Computed values

Fe$_3$Ge$_8$Te$_8$ (Cm)
functional: r²SCAN
density: 6.05 g/cm^3
decomposition energy ΔE$_d$ (compound minus competing phases): 85 meV per atom
crystal binding energy relative to isolated atoms: 3.32 eV per atom
DOS at E$_F$: 0.13 per eV per atom

Al$_2$Ni$_3$Mn (P-3m1)
functional: r²SCAN
density: 6.64 g/cm^3
decomposition energy ΔE$_d$ (compound minus competing phases): 10 meV per atom
crystal binding energy relative to isolated atoms: 4.61 eV per atom
DOS at E$_F$: 0.53 per eV per atom

BiKCs$_2$Cl$_6$ (P2$_1$/c)
functional: r2SCAN+rVV10
calculated band gap: 4.5 eV
experiment: BiKCs2Cl6 (Fm-3m): optical gap = 3.35 eV (powder, diffuse reflectance)

Na$_5$RbAs$_2$ (P3m1)
functional: r2SCAN+rVV10
average volume per atom: 28 Å^3/atom

Fe$_4$KCsO$_7$ (P312)
functional: HSE
formation energy per atom: -1.7 eV per atom

CsNbN2 (Fd-3m)
functional: r²SCAN
average volume per atom: 22 Å^3/atom

Mo$_2$SrBaO$_6$ (P4/mmm)
functional: r²SCAN
modulus of rigidity: 90 GPa
Young's modulus (Y): 233 GPa

manganese(II) fluoride (MnF$_2$) (I4$_1$/amd)
functional: r2SCAN+U+rVV10
density: 3.51 g/cm^3
experiment: MnF2 (tetragonal, P42/mnm): density = 3980 kg/m³ (298 K)

Fe$_3$Ni$_2$F$_{10}$ (C2/m)
functional: r2SCAN+U
maximum on-site magnetic moment: 3.51 μB
saturation magnetisation μ_0M_s: 0.54 T
ferromagnetic stabilization energy relative to the lowest competing magnetic order: -22 meV per magnetic atom

berlinite AlPO4 (P3221)
functional: GGA-PBE
average volume per atom: 14 Å^3/atom
experiment: volume = 12.86 Å³/atom (diffraction)

MnAsTe$_3$ (R-3)
functional: r2SCAN+rVV10
maximum on-site magnetic moment: 4.35 μB
saturation magnetisation μ_0M_s: 0.00 T

InPt$_2$Lu (Fm-3m), compare: structure
functional: LDA against the same structure
LDA energy relative to the lower-energy structure reported for its trial: 25 meV per atom